Task: estimate the DFT (r2SCAN) result for InMgNi (space group Pnma, no. 62).
Answer: volume 18.8 Å³/atom

Task: estimate the DFT (r2SCAN) result for CaCu2Ga3 (space group P6/mmm, no. 191).
Answer: volume 16.5 Å³/atom

Q: What does DFT (r2SCAN) give for O10P2Ra2U (space group C2/m, no. 12)?
A: The volume is 16.6 Å³/atom.

Q: What does DFT (r2SCAN) give for ordered Ba0.5Ca0.5Zn (space group Amm2, no. 38)?
A: The volume is 31.3 Å³/atom.

Task: estimate the r2SCAN+rVV10 result for S4SnSr2 (space group P21/c, no. 14).
Answer: volume 26.0 Å³/atom
In experiments on S4SnSr2 (Ama2), the volume is 26.61 Å³/atom (diffraction).

Task: estimate the DFT (r2SCAN) result for Al2NbNi8Rh (space group P4/mmm, no. 123).
Answer: volume 11.6 Å³/atom

Task: estimate the DFT (r2SCAN) result for Co2UZn20 (space group Fd-3m, no. 227).
Answer: volume 14.5 Å³/atom

Task: estimate the r2SCAN+rVV10 result for AlBr3 (space group P21/c, no. 14).
Answer: volume 32.0 Å³/atom
Experiment gives AlBr3 (P21/c) a volume of 33.86 Å³/atom (diffraction).

Q: What does DFT (r2SCAN) give for LiTlS2 (space group I-42d)?
A: The volume is 23.8 Å³/atom.

Q: What does DFT (r2SCAN) give for Ho3Ni6Si2 (space group Im-3m, no. 229)?
A: The volume is 14.8 Å³/atom.

Task: estimate the r2SCAN+rVV10 result for Ac2Se6Tl2Zr (space group C2/m, no. 12).
Answer: volume 33.2 Å³/atom

Task: estimate the r2SCAN+rVV10 result for AsCs2In (space group Amm2, no. 38).
Answer: volume 42.6 Å³/atom

Q: What does DFT (r2SCAN) give for CaIr4LaSi4 (space group P4/mmm, no. 123)?
A: The volume is 17.2 Å³/atom.

Q: What does DFT (r2SCAN) give for KNa7O7Pb2 (space group P21/c, no. 14)?
A: The volume is 16.2 Å³/atom.

Task: estimate the DFT (r2SCAN) result for B5H2Li3O10 (space group P41212, no. 92).
Answer: volume 8.4 Å³/atom
Experimentally, B5H2Li3O10 (P41212) has a volume of 8.54 Å³/atom (diffraction).

Q: What does DFT (r2SCAN) give for La2Pd3Zn6 (space group P-62m, no. 189)?
A: The volume is 19.1 Å³/atom.